r2SCAN run on orthorhombic TiSn₂ (Fddd, no. 70), (010) surface, 7.3 Å thick film finished: electronic density of states near the Fermi level (within about 0.2 eV) = 0.648 states/eV per atom
HSE06 run on InCu3O2 (Cmce), (110) surface, 6.9 Å film finished: conduction band minimum below the vacuum level = 3.9 eV
PET-OMAD-S+D3(BJ) (machine-learned potential) run on rhombohedral KScSeTe (R3m, no. 160) finished: incompressibility = 43 GPa
HSE06 run on orthorhombic Zr₄TiSn₃O₁₆ (Pmm2, no. 25) finished: average bond length from Sn to its 6 closest atoms = 2.072 Å
r2SCAN run on Pb2Sn2S3Te (P-1) finished: average volume per atom = 27 Å3/atom
r²SCAN+rVV10 run on rhombohedral MgCN₂ (R-3m, no. 166), substitutional nickel impurity at the magnesium site, 1 out of 16 finished: M_tot per cell = 2 μB, largest atomic spin magnetic moment = 1.600 μB
PBEsol run on monoclinic GaBPSb (Cm, no. 8), substitutional selenium impurity at the phosphorus site (next to 1 B), 1 out of 6 finished: electronic density of states near the Fermi level (within about 0.4 eV) = 0.186 states/eV per atom
HSE06 run on triclinic Cu₄Hg₂Si₂S₄Te₃Se (P1, no. 1) finished: average volume per atom = 23 Å3/atom
rev-vdW-DF2 run on orthorhombic WSSe (Pnma, no. 62) (remark: doubtful) finished: electron effective mass = 0.53 m_e
r2SCAN run on MgScRhIn3 (Pmma), La substituting for Sc, 1 in 4 finished: unit cell dimension a = 8.445 Å, unit-cell edge length b = 4.200 Å, lattice parameter c = 7.206 Å, mean distance between the dopant and its 11 nearest neighbours = 3.352 Å, ΔV_atom/V_atom = 3.526 %
HSE06 run on rhombohedral PtNiO₂ (R-3m, no. 166), (11-20) surface, 7.1 Å thick film (remark: not the ground state) finished: calculated electronic band gap = 0.0 eV
r2SCAN run on orthorhombic Nb₄Ni (Fmmm, no. 69), (010) surface, 8.6 Å thick film finished: specific surface energy = 2.2 J/m^2
r2SCAN run on monoclinic YPdGe₂ (C2/m, no. 12), substitutional gold impurity at the palladium site, 1 out of 8 (remark: doubtful: the cells may differ in a second way, such as a distortion that only some of them made, so their differences needn't come from the stated change) finished: ΔE_sub = 0.8 eV
PBEsol run on tetragonal NiAlNO (P4/nmm, no. 129), (101) surface, 9.4 Å thick film finished: specific surface energy = 0.7 J/m^2
r²SCAN+rVV10 run on rhombohedral RbScS₂ (R3m, no. 160) finished: average volume per atom = 24 Å3/atom; vs experimental value: RbScS2 (R-3m): volume 23.98 Å³/atom (293 K, diffraction)
r2SCAN run on β-MoB (Cmcm, no. 63), (100) surface, 4.7 Å thick film finished: electronic density of states near the Fermi level (within about 0.2 eV) = 0.675 states/eV per atom